compound & space group & system & functional & remark & result & measured \\
\hline
Li2O & Pn-3m & - & PET-OMat-S (machine-learned potential) & without LO-TO splitting & top optical phonon 722 cm⁻¹ & Li2O (antifluorite, Fm-3m): highest zone-centre phonon = 520 cm⁻¹ (powder, Raman spectroscopy) \\
orthorhombic ordered Sn$_{0.5}$Si$_{0.5}$O$_{2}$ & Cmmm & +1% biaxial strain in the (001) plane & PBE+D3 & - & volume 10 Å³ per atom & - \\
cubic FePb$_{2}$TeO$_{6}$ & Fm$\bar{3}$m & - & GGA-PBEsol & - & volume 13 Å³ per atom & - \\
fluorite-type CoSi2 & Fm-3m & - & r²SCAN & - & density of states within about 0.2 eV of the Fermi level 0.320 states/eV per atom; mean Fermi velocity 7.998 10⁵ m/s & - \\
cubic Pt$_{3}$Gd & Pm$\bar{3}$m & - & MACE-MPA-0 (machine-learned potential) & - & shear modulus (Hill average) 68.74 GPa; Young's modulus (Hill average) 182.9 GPa; elastic constant C11 250.6 GPa; elastic constant C12 144.2 GPa; elastic constant C44 81.61 GPa; Poisson's ratio (Hill average) 0.330 & - \\
monoclinic Pb$_{2}$CGe & Cm & - & PET-OMat-S (machine-learned potential) & - & lowest optical phonon at the zone centre (negative if imaginary) 24.40 cm⁻¹ & - \\
Ti2V2Si3Ge & Pmm2 & -1.5% uniaxial strain along [001] & GGA-PBEsol & - & volume 14 Å³ per atom & - \\
hexagonal AlInO$_{3}$ & P6$_{3}$/mmc & +1% biaxial strain in the (10-10) plane & r²SCAN & doubtful & hole mass (harmonic mean over directions) 1.504 m_e & - \\